In the lab, TiO2 (Pbcn) shows a band gap of 3.18 eV (powder, nanostructure, valence-loss EELS and UV-VIS diffuse reflectance). According to PBEsol, a neutral vacancy on the O sublattice (VO) in titania-II (24-atom supercell) has a computed maximum bandgap in the neighbourhood of the Fermi energy of 2.407 eV and a computed gap between the highest occupied and lowest unoccupied levels of 0.149 eV.